TiRuWN₃ [P-6, No. 174] by MACE-MPA-0 (machine-learned potential) → modulus of rigidity (Hill average) 121.0 GPa, isotropic Young's modulus in the Voigt–Reuss–Hill (VRH) scheme 317.0 GPa, C11 487.7 GPa, C12 198.1 GPa, C13 139.1 GPa, C33 581.6 GPa
La5SbP4 [Immm] by r²SCAN+SOC → average DOS within approximately ±0.2 eV of the Fermi level 0.072 states/eV per atom
Cd₂Zn₅S₇ [R3m, No. 160] by DFT (PBEsol) → bulk modulus K 72 GPa
Ca₃NbVO₈ [Cm, No. 8] by r²SCAN+D3(BJ) → ΔHf -3.11 eV per atom
ordered Hf₀.₅Ti₀.₅O₂ [I4₁md, No. 109] by TM → mean atomic volume 11.5 Å³/atom
TiMoNi [I4mm, No. 107] by DFT (PBEsol) → frequency of the lowest Γ-point optical mode (negative values denote imaginary frequencies) 155.3 1/cm, basal-plane resistivity due to electron-phonon scattering at 300 K 26.94 μΩ-cm, phonon contribution to the c-axis resistivity at 300 K 30.36 μΩ-cm, electron-phonon coupling parameter 0.420, electron mean free path λ (300 K) 5.084 nm
LiZnP [F-43m, No. 216], -1% biaxial strain in the (111) plane by DFT (PBEsol) (remark: without LO-TO splitting) → highest optical phonon frequency at Γ 391 1/cm [experiment: unstrained LiZnP (F-43m): highest zone-centre phonon 363 cm⁻¹ (Raman scattering)]
SrGaP [P3m1, No. 156] by PET-OMAD-S (machine-learned potential) → mean atomic volume 23.5 Å³/atom